Computed values

Mo2AlB2 [P4/mbm] by DFT-r2SCAN → theoretical bandgap energy 0.00 eV
ScCu2Si2 [I4/mmm] by DFT-r2SCAN → formation energy per atom -0.53 eV per atom
Si₂S₃ [No. 162] by DFT-r2SCAN → mass density 2.09 g/cm3, energy above the convex hull of competing phases 34 meV per atom, cohesive energy Ec 4.29 eV per atom
KVO₃ (potassium metavanadate) [No. 38] by DFT-HSE06 → theoretical bandgap energy 3.98 eV; vs lab value: KVO3 (Pbcm): band gap = 3.1 eV (powder, 295 K, diffuse reflectance)